[HSE] Bi1 La1 O1 S2 [P4/nmm, #129]: calculated minimum direct band gap = 1.315 eV; vs measured: band gap = 1.0 eV (tetragonal layered, CeOBiS2 type, powder, diffuse reflectance)
[GW (G0W0@PBEsol)] Ca2 Cl1 Sb1 [P3m1, #156]: calculated minimum direct band gap = 2.036 eV
[HSE] Hf1 O9 Sr3 Ti2 [P4/mmm, #123], -0.8% biaxial strain in the (110) plane: calculated minimum direct band gap = 3.626 eV
[AM05] Al3 Ga1 N4 [C2/m, #12]: calculated minimum direct band gap = 2.905 eV; vs measured: Al3 Ga1 N4 (alloy, P63mc): band gap = 5.2 eV (film, doped, 295 K, photoluminescence)
[LDA] Ga2AlP3 [Imm2], +4.5% shear strain between [001] and [100]: calculated minimum direct band gap = 1.885 eV
[HSE06@PBE] Ge1 O4 Sn1 [Cmmm, #65], +0.8% uniaxial strain along [100]: calculated minimum direct band gap = 2.290 eV
[GW (G0W0@PBEsol)] Ga2 S1 Se1 [P-6m2, #187]: calculated minimum direct band gap = 1.953 eV
[HSE06@PBE] rutile zinc difluoride: calculated minimum direct band gap = 6.098 eV; vs measured: band gap = 7.0 eV
[PBE+D3] C6 Pb1 Sn5 [P3m1, #156]: calculated minimum direct band gap = 0.358 eV
[PBE+D3(BJ)] As2 Sb2 Se3 Te3 [Cm, #8] (remark: doubtful: the gap is so narrow that the bands may be crossed or inverted): calculated minimum direct band gap = 0.142 eV
[GGA-PBE] Ti2N2ClBr, sheet, on the lattice of Zr2N2ClBr: calculated minimum direct band gap = 1.277 eV
[HSE06@PBE] Mo1 S1 Se1 [P-6m2, #187], +6.75% shear strain between [11-20] and [1-100]: calculated minimum direct band gap = 1.461 eV
[RPBE] Ag2 As1 Na1 S4 [I-42m, #121], on the lattice of NaAg2SbS4: calculated minimum direct band gap = 1.161 eV
[HSE06@PBE] Al1 As2 Ga3 P2 [Pm, #6], +0.8% biaxial strain in the (001) plane: calculated minimum direct band gap = 1.835 eV
[GGA-PBEsol] beta-cristobalite silicon dioxide [Fd-3m, #227]: calculated minimum direct band gap = 6.838 eV; vs measured: SiO2 (P42/mnm): optical gap = 8.75 eV (single crystal, 290 K, optical absorption threshold)
[GW (G0W0@PBE)] Au1 Rb1 Se1 [Cmcm, #63], +1.5% shear strain between [001] and [010] (remark: doubtful: the result may have an error that comes from the set-up or the analysis): calculated minimum direct band gap = 2.478 eV
[PBE+SOC] Al1 Ga1 In1 Sb3 [P3m1, #156] (remark: doubtful: the gap is so narrow that the bands may be crossed or inverted): calculated minimum direct band gap = 0.025 eV
[HSE06@PBE] MgZn3O4 [Amm2], -1.2% uniaxial strain along [010]: calculated minimum direct band gap = 2.983 eV; vs measured: Mg0.25Zn0.75O (alloy, wurtzite, P63mc): band gap = 3.8 eV (film, 300 K, optical absorption)
[r²SCAN] Ga1 N3 Sc2 [P4/mmm, #123]: calculated minimum direct band gap = 0.642 eV
[PBE0] PbCdSSe [R3m], -1.5% biaxial strain in the (0001) plane: calculated minimum direct band gap = 2.558 eV
[GW (G0W0@PBE)] hexagonal boron nitride, -1.5% biaxial strain in the (0001) plane: calculated minimum direct band gap = 5.131 eV; vs measured: BN (hexagonal (h-BN), P63/mmc): smallest direct gap = 6.4 eV (film, 300 K, photocurrent spectroscopy)
[HSE] B1 Ga1 N2 [P-4m2, #115]: calculated minimum direct band gap = 4.875 eV
[GFN1-xTB (tight binding)] Mo1 S4 Se4 W3 [Cm, #8], +1.6% biaxial strain in the (100) plane, other dimensions held: calculated minimum direct band gap = 1.458 eV
[GGA-PBE] Cd10 S1 Se9 [Cm, #8]: calculated minimum direct band gap = 0.601 eV